First-principles data

Crystal  Space group  System  Theory  Remark  Result  observed
tetragonal La4TlKO4Te3  I4mm, No. 107  -  r2SCAN  -  theoretical density 6.30 g cm⁻³; cohesive energy of the solid 5.52 eV per atom  -
trigonal NiBi3Ge2Sb3O18  P321, No. 150  -  r2SCAN  -  computed energy band gap 1.26 eV  -
AgF3  P3221  -  r2SCAN  -  V/N 14.3 A^3/atom  -
CsPd2As2  C2/m  -  r2SCAN  -  bulk modulus B_0 36 GPa  -
monoclinic Al24SnGe4TcO48  C2/m, No. 12  -  r2SCAN  the magnetic order is undecided  net magnetic moment μ 0.04 μB per atom  -
tetragonal Th2O2TeS  P4/nmm, No. 129  -  HSE06  -  computed energy band gap 0.91 eV  -
tetragonal LiCsSe  P4/nmm, No. 129  -  r2SCAN+rVV10  -  theoretical density 4.28 g cm⁻³; cohesive energy of the solid 3.11 eV per atom  -
tetragonal Zn5Cs2Te6  P-4m2, No. 115  -  HSE06  -  computed energy band gap 1.72 eV  -
tetragonal GeMoO4  I4_1md, No. 109  -  r2SCAN  -  enthalpy of formation -1.89 eV per atom  -
rhombohedral Pd7CdBrF15  R3, No. 146  -  r2SCAN0  -  V/N 13.3 A^3/atom  -
tetragonal MoGd2O6  I4_1/acd, No. 142  -  r2SCAN  -  computed energy band gap 2.77 eV  MoGd2O6 (C2/c): band gap = 3.28 eV (powder, absorption edge from reflection spectrum)
tetragonal Al2Ac  I4_1/amd, No. 141  -  r2SCAN  -  mean energy for a set of vacant lattice sites 2.09 eV  -
hexagonal Th3Ba2CSb3  P6_3/mcm, No. 193  -  r2SCAN  -  net magnetic moment μ 0.00 μB per atom  -
orthorhombic Zn3LaBa  Cmcm, No. 63  -  r2SCAN+rVV10  -  bulk modulus B_0 22 GPa  -
tetragonal Sc2IF5  P4/mmm, No. 123  -  DD-RSH-CAM with spin-orbit coupling  -  computed energy band gap 5.63 eV  -
orthorhombic PtRe  Pmma, No. 51  -  r2SCAN  -  net magnetic moment μ 0.00 μB per atom  -
Li2GeO3  Cmc21  -  r2SCAN  -  net magnetic moment μ 0.00 μB per atom  -
monoclinic TaAlCaO5  P2_1/c, No. 14  -  r2SCAN  -  net magnetic moment μ 0.00 μB per atom  -
AgAsSe  Pnma  (010) surface  r2SCAN+rVV10  -  surface energy γ 0.46 J/m2  -
SrLa2IrO6  P21/c  (110) surface  r2SCAN  may be polar  surface energy γ 1.02 J/m2  -
(101)-oriented monoclinic Be4ZnSe4S surface  P2_1, No. 4  -  r2SCAN+rVV10  -  surface energy γ 0.63 J/m2  -
Y2Ti3O7S2  Cmc21  -  HSE06  -  net magnetic moment μ 0.00 μB per atom  -
(001)-oriented tetragonal Al2Zn5Hg2Se6S4 surface  P-4m2, No. 115  -  HSE06, as a correction to r2SCAN+rVV10  -  ionisation energy (IE) of the most stable crystal face calculated with HSE06 7.34 eV; HSE06 electron affinity 5.85 eV  -
Rb2Cu3O4  I4/mmm  (001) surface  r2SCAN+U+rVV10  -  vacuum work function 1.27 eV  -
trigonal Al2Ta5C4N4  P-3m1, No. 164  -  r2SCAN  -  theoretical density 10.81 g cm⁻³; decomposition energy (negative if stable) 173 meV atom⁻¹; cohesive energy of the solid 7.31 eV per atom; total density of states (TDOS) at E_F 0.20 per eV per atom  -
(001)-oriented orthorhombic HfSrO3 surface  Pnma, No. 62  -  r2SCAN  from the mean of two faces 1.7 eV apart; about 1.9 eV more on a face of like energy  ionization potential (semilocal DFT) 5.23 eV; electron affinity (semilocal DFT) 0.44 eV  -
BaAg7FeV7F48  Cm  -  HSE06  -  computed E_g (direct) 0.79 eV  -
orthorhombic GaNi3CoGe3  Pmn2_1, No. 31  -  r2SCAN  the magnetic order is undecided  largest atomic magnetic moment 0.46 μ_B; saturation magnetization 0.04 T; unsigned degree of spin polarisation at E_F 14 %; energy gain of the FM state over the most stable alternative spin configuration 0.0 meV per magnetic atom  -
trigonal Nb4Ti4Sc2NaN11  P-3m1, No. 164  -  r2SCAN  -  shear modulus of elasticity 165 GPa; modulus of elasticity 403 GPa  -
(0001)-oriented hexagonal Zr2S surface  P6_3/mmc, No. 194  -  r2SCAN+rVV10  -  vacuum work function 4.90 eV  -
tetragonal Mn4V2Sc3N3  I4/mmm, No. 139  -  r2SCAN  -  net magnetic moment μ 0.00 μB per atom  -
trigonal PbTlTi2Hf4B10  P3m1, No. 156  -  r2SCAN  -  shear modulus of elasticity 120 GPa; modulus of elasticity 283 GPa  -